Simulation summary

Task: estimate the LDA (VWN) result for a sheet of 1T-HfS2 (space group P-3m1) (3 layers).
Answer: calculated direct band gap 1.785 eV

Q: What does PBE+D3(BJ) give for a 2D form of In₆Te₃Se₂S (space group Cm) (layer count 1)?
A: The calculated direct band gap is 1.269 eV.

Experiment gives K3Sb (cubic, Fm-3m) a band gap of 1.4 eV (p-type photocathode).
Q: What does DFT (LDA) give for the (110) surface of cubic K₃Sb (space group Fm3̄m) (thickness t = 14.5 Å)?
A: The calculated direct band gap is 0.491 eV.

Q: What does PBE+D3(BJ) give for a 2D form of ZrMoTeO₈ (space group P3m1) (layer count 1)?
A: The calculated direct band gap is 3.304 eV.

Task: estimate the hybrid DFT (HSE06) result for the (010) surface of ScAl₅N₆ (space group C2/m) (thickness t = 8.8 Å).
Answer: calculated direct band gap 1.893 eV

Task: estimate the DFT (PBEsol) result for the (110) surface of zinc-blende Sn₀.₅Ge₀.₅ (H-terminated 11.0 Å slab).
Answer: calculated direct band gap 0.298 eV

In the lab, bulk CdSe (wurtzite, P63mc) shows a band gap of 1.75 eV (298 K).
Q: What does DFT (r2SCAN) give for the (101̄0) surface of wurtzite CdSe (thickness t = 11.4 Å)?
A: The calculated direct band gap is 1.518 eV.

Q: What does GLLB-SC give for a 2D form of ScNbP₂Br₂ (space group Pm) (2 layers thick)?
A: The calculated direct band gap is 1.723 eV.

Task: estimate the HSE06@PBE result for the (010) surface of LiSbSe₂ (space group Cm) (thickness t = 5.6 Å).
Answer: calculated direct band gap 0.536 eV

Task: estimate the DFT (PBEsol) result for InGaAlP₃ (space group C222₁).
Answer: calculated direct band gap 1.478 eV

Q: What does HSEsol give for a sheet of MoSeTe (space group P63mc) (1 layer)?
A: The calculated direct band gap is 1.860 eV.

Measurements on bulk Bi2Se2Te (alloy, R-3m) find a band gap of 0.25 eV (ARPES at 10-80 K).
Task: estimate the HSE06@PBE result for a 2D form of skippenite (Bi₂Se₂Te) (layer count 1).
Answer: calculated direct band gap 1.835 eV

Q: What does rev-vdW-DF2 give for a sheet of PAsO4 (space group Pnma) (1 layer)?
A: The calculated direct band gap is 4.322 eV.

Task: estimate the rSCAN result for the (100) surface of InAl₂PAs₂ (space group Imm2) (thickness t = 4.1 Å).
Answer: calculated direct band gap 2.270 eV

Q: What does DFT (PBEsol) give for ordered AlAs₀.₅Sb₀.₅ (space group P3m1)?
A: The calculated direct band gap is 0.276 eV.

In experiments on bulk MgF2 (P42/mnm), the band gap is 12.0 eV.
Q: What does HSE06@PBE give for the (110) surface of rutile MgF₂ (thickness t = 6.5 Å)?
A: The calculated direct band gap is 8.329 eV.

Q: What does DFT (r2SCAN) give for the (110) surface of zinc-blende Si₀.₅Ge₀.₅ (space group F4̄3m) (H-terminated 15.7 Å slab)?
A: The calculated direct band gap is 1.104 eV.

Q: What does HSE06@PBE give for the (001) surface of LuTaO₄ (space group P2/c) (thickness t = 10.5 Å)?
A: The calculated direct band gap is 5.351 eV.

Q: What does DFT (PBEsol) give for the (010) surface of marcasite-type RuAs₂ (space group Pnnm) (thickness t = 12.3 Å)?
A: The calculated direct band gap is 0.362 eV.

Q: What does DFT (r2SCAN) give for the (11-20) surface of CuPt-ordered GaAlAs2 (space group R3m) (6.1 Å film)?
A: The calculated direct band gap is 0.756 eV.

Q: What does DFT (LDA) give for BiSbSeTe₂ (space group R3m) (remark: doubtful: the gap is so narrow that the bands may be crossed or inverted)?
A: The calculated direct band gap is 0.141 eV.

Task: estimate the HSE06@PBE result for the (112̄0) surface of RbLaO₂ (space group R3̄m) (thickness t = 5.6 Å).
Answer: calculated direct band gap 2.706 eV

Q: What does HSE06@PBE give for SnF4 (space group I4/mmm)?
A: The calculated direct band gap is 5.841 eV.

Q: What does rSCAN give for the (100) surface of Ga₂AlAs₃ (space group Imm2) (thickness t = 10.2 Å)?
A: The calculated direct band gap is 1.561 eV.

Experimentally, bulk LiInTe2 (tetragonal, I-42d) has a band gap of 1.5 eV (direct).
Q: What does HSE06@PBE give for the (110) surface of chalcopyrite LiInTe2 (space group I-42d) (4.6 Å film)?
A: The calculated direct band gap is 2.446 eV.

Task: estimate the HSE06@PBE result for the (110) surface of Na₄H₃F (space group P4/mmm) (thickness t = 9.6 Å).
Answer: calculated direct band gap 4.357 eV

Q: What does HSE06@PBE give for the (010) surface of MgBe3O4 (space group Cm) (4.3 Å film)?
A: The calculated direct band gap is 5.302 eV.

Q: What does HSE06@PBE give for the (10-10) surface of Ge3Si (space group P63mc) (10.4 Å film, hydrogen-capped)?
A: The calculated direct band gap is 1.443 eV.

Q: What does HSE06@PBE give for the (001) surface of orthorhombic NaBF₄ (thickness t = 3.4 Å)?
A: The calculated direct band gap is 9.919 eV.

Experiment gives Al0.5In0.5N (alloy, wurtzite, P63mc) an optical gap of 2.56 eV (film, sputtered on sapphire, degenerate n-type 10^20-10^21 cm-3, Burstein-Moss shifted).
Task: estimate the DFT (PBEsol) result for the (010) surface of InAlN2 (space group Pmc21) (17.3 Å film).
Answer: calculated direct band gap 1.174 eV

Q: What does hybrid DFT (HSE06) give for the (112̄0) surface of Li₅NCl₂ (space group R3̄m) (thickness t = 3.6 Å)?
A: The calculated direct band gap is 2.063 eV.

In experiments on bulk Si (Fd-3m), the smallest direct gap is 3.4 eV (300 K).
Q: What does HSE06@PBE give for the (112̄0) surface of hexagonal diamond Si (space group P6₃/mmc) (H-terminated 7.7 Å slab)?
A: The calculated direct band gap is 2.628 eV.